Calculated properties

chalcopyrite copper gallium telluride, -0.75% uniaxial strain along [001] by GGA-PBEsol (remark: without LO-TO splitting) -> top zone-centre optical mode 206 1/cm
Pb₃Rh₅ (Cmmm, No. 65) by HSE06 (remark: without LO-TO splitting) -> top zone-centre optical mode 208 1/cm
Hf4ZrN4 (I4/m) by SevenNet-l3i5 (machine-learned potential) (remark: without LO-TO splitting) -> top zone-centre optical mode 460 1/cm
Pt6SnPb5 (R32), -0.75% biaxial strain in the (0001) plane by PET-MAD-S 1.6 (machine-learned potential) (remark: without LO-TO splitting) -> top zone-centre optical mode 162 1/cm
trigonal barium disilicide, +0.75% biaxial strain in the (10-10) plane by r²SCAN (remark: without LO-TO splitting) -> top zone-centre optical mode 401 1/cm [measured: BaSi2 (orthorhombic, Pnma): highest zone-centre phonon 486 cm⁻¹ (film, Raman microscopy)]
CaInAuAl (Cmc21) by PET-OMat-S (machine-learned potential) (remark: without LO-TO splitting) -> top zone-centre optical mode 246 1/cm
MnNa₃H₆ (R-3, No. 148), -2.4% biaxial strain in the (11-20) plane by HSE06 (remark: without LO-TO splitting) -> top zone-centre optical mode 1797 1/cm
Nb2CrMn (Fm-3m) by GGA-PBEsol (remark: without LO-TO splitting) -> top zone-centre optical mode 270 1/cm